DFT results

WTaS3Se in P3m1, trigonal / PET-OMAD-S (machine-learned potential) (remark: doubtful: it includes the strain energy of another functional's geometry) / heat of formation -0.94 eV per atom
Cs2FCl in R-3m, rhombohedral / SevenNet-0 (machine-learned potential) / min. optical phonon freq. at Γ (imag. as negative) 39.99 cm⁻¹
GeSi5N8 in Pm, -2.4% biaxial strain in the (100) plane / PBEsol / largest Ge–ligand distance in the first coordination shell 1.829 Å / lattice strain Δd/d_0 of the (100) planes 1.835 %
CuAu-I-type GaSb0.5As0.5, +1.6% equibiaxial strain in (110) / MACE-MPA-0 (machine-learned potential) / volume 27.1 Å³ per atom
Ga2InP3 in P3m1, trigonal, -2% strain applied along the [0001] axis / GFN1-xTB (tight binding) / volume 23.2 Å³ per atom
orthorhombic perovskite barium metatitanate, +3.6% equibiaxial strain in (001) / LDA / cell length a 4.065 Å / cell length b 5.789 Å / unit-cell edge length c 5.506 Å / mass density 5.978 g/cm3 / average nearest-neighbor distance 2.059 Å / distance from titanium to the closest atom in its first coordination shell 1.857 Å; vs observed: BaTiO3 (Amm2): a = 3.99, b = 5.669, c = 5.682 Å (diffraction, on the paper's own axes); unstrained BaTiO3 (P4mm): density 5.9 g/cm³ (single crystal, given as specific gravity)
Nb4C3Si in P63/mmc / r2SCAN / cell length a 3.192 Å / unit-cell edge length c 22.78 Å / mass density 7.199 g/cm3 / average nearest-neighbor distance 2.271 Å / distance from carbon to the closest atom in its first coordination shell 2.190 Å / largest C–ligand distance in the first coordination shell 2.264 Å
Cu2NiCo in Pmm2, orthorhombic / PBE / cell length a 2.491 Å / cell length b 4.227 Å / unit-cell edge length c 4.362 Å / mass density 8.846 g/cm3 / average nearest-neighbor distance 2.491 Å / distance from cobalt to the closest atom in its first coordination shell 2.491 Å
Ag2In2Sb in Cm / PET-OMAD-S (machine-learned potential) / min. optical phonon freq. at Γ (imag. as negative) 47.52 cm⁻¹
LuNaO2 in I4_1/amd, tetragonal / MACE-MPA-0 (machine-learned potential) (remark: without LO-TO splitting) / ω_max(Γ) 428 cm⁻¹
Mg5S2Se2Te in I-4m2 / PBE (remark: without LO-TO splitting) / ω_max(Γ) 344 cm⁻¹
MoVGeSi3 in Amm2, orthorhombic, at a pressure of 4.5 GPa / r2SCAN / cell length a 4.487 Å / cell length b 4.493 Å / unit-cell edge length c 7.826 Å / mass density 6.394 g/cm3 / average nearest-neighbor distance 2.559 Å / distance from molybdenum to the closest atom in its first coordination shell 2.561 Å
rutile germanium(IV) oxide / PBEsol / min. optical phonon freq. at Γ (imag. as negative) 151.3 cm⁻¹ / average high-frequency dielectric constant 4.403 / static refractive index n(0) averaged over directions 2.098; vs observed: electronic permittivity 4.4 (along c), refractive index 2.05 (tetragonal, rutile)
InLiPt2 in P4/mmm, tetragonal / PBEsol / volume 15.3 Å³ per atom
wurtzite AlN in P63mc, +1% biaxial strain in the (0001) plane / GW (G0W0 from LDA) / theoretical minimum direct band gap 5.431 eV; vs observed: unstrained AlN (wurtzite, P63mc): band gap 6.2 eV (298 K)
GaScS3 in P3m1, trigonal, at a pressure of 0.5 GPa / r²SCAN+rVV10 / theoretical minimum direct band gap 1.685 eV